{"compound": "titanium iridium silicide TiIrSi₂", "space_group": "P4/mmm", "method": "DFT-PBE", "volumetric mass density [g/cc]": 8.862, "mean nearest-neighbour (NN) spacing [Å]": 2.656, "unit cell dimension a [Å]": 3.961, "cell length c [Å]": 3.538, "average distance from the Ir site to its 12 nearest neighbors [Å]": 2.704}
{"compound": "L10 NiFe", "space_group": "P4/mmm", "system": "-0.5% biaxial strain in the (001) plane", "method": "DFT-PBE", "unit cell dimension a [Å]": 2.505, "cell length c [Å]": 3.603, "volumetric mass density [g/cc]": 8.414, "mean nearest-neighbour (NN) spacing [Å]": 2.505, "distance from nickel to the closest atom in its first coordination shell [Å]": 2.505, "maximum first-shell Ni–neighbour separation r_max [Å]": 2.526, "experiment": "unstrained NiFe (P4/mmm): a = 2.533, c = 3.582 Å (diffraction); unstrained NiFe (tetrataenite, P4/mmm): density = 8.275 g/cm³ (calculated from cell)"}